DFT results

[optB88-vdW] β-ZrNCl, at 4.5 GPa: average volume per atom = 16.2 Å3/atom; vs experimental value: ZrNCl (R-3m) at ambient pressure: volume 17.29 Å³/atom (diffraction)
[PET-OMat-S (machine-learned potential)] LiPt (P6̄m2, no. 187) (remark: without LO-TO splitting): ω_max(Γ) = 415 cm-1
[r²SCAN] antifluorite Rb₂Se, -0.75% biaxial strain in the (001) plane: elastic strain energy = 0.453 meV atom⁻¹, average in-plane stress (σxx + σyy)/2 (tensile > 0) = -0.210 GPa
[DFT-LDA] MgPb₃S₄ (Pm3̄m, no. 221) (remark: doubtful: it includes the strain energy of another functional's geometry): alloy formation enthalpy from the Fm3̄m parent compounds PbS and MgS = 108.0 meV atom⁻¹